{"compound": "CrMoNi6", "space_group": "Pmm2, No. 25", "method": "DFT (PBE)", "cell volume per atom [A^3/atom]": 11.5}
{"compound": "ordered PbZr0.5Ti0.5O3", "space_group": "P4mm, No. 99", "method": "RPBE", "cell volume per atom [A^3/atom]": 15.0}
{"compound": "WPdSi", "space_group": "Pnma", "method": "PET-MAD-S 1.6 (machine-learned potential)", "remark": "doubtful: it relaxed to a cell whose proportions differ from the given one's by over 8%", "cell volume per atom [A^3/atom]": 14.6}
{"compound": "TiPdGe", "space_group": "P4/nmm", "method": "PET-OMAD-S (machine-learned potential)", "cell volume per atom [A^3/atom]": 15.4, "lab value": "TiPdGe (P-62m): volume = 15.52 Å³/atom (293 K, diffraction)"}
{"compound": "ordered Hf0.5Ti0.5O2", "space_group": "P2_12_12, No. 18", "method": "r2SCAN meta-GGA", "cell volume per atom [A^3/atom]": 11.2}
{"compound": "Cr6CdGe", "space_group": "Pm-3, No. 200", "system": "+0.8% biaxial strain in the (001) plane", "method": "DFT (PBEsol)", "cell volume per atom [A^3/atom]": 12.5}
{"compound": "MnTa2NbO8", "space_group": "Imm2", "method": "DFT (PBEsol)", "remark": "not the ground state", "cell volume per atom [A^3/atom]": 11.5}
{"compound": "MgCo6P4", "space_group": "P-6m2, No. 187", "system": "-1% uniaxial strain along [0001]", "method": "DFT (PBEsol)", "cell volume per atom [A^3/atom]": 11.0, "lab value": "unstrained MgCo6P4 (P-6m2): volume = 11.62 Å³/atom (diffraction)"}